Within rev-vdW-DF2, GaTe (space group R3m) is found to have a bulk modulus B$_{0}$ of 24 GPa. When GaTe (C2/m) is measured, the bulk modulus is 36.1 GPa (high-pressure diffraction). Within PET-OMat-S (machine-learned potential), Zr$_{4}$Nb$_{2}$C$_{3}$N$_{3}$ (space group P3m1) is found to have a bulk modulus B$_{0}$ of 245 GPa.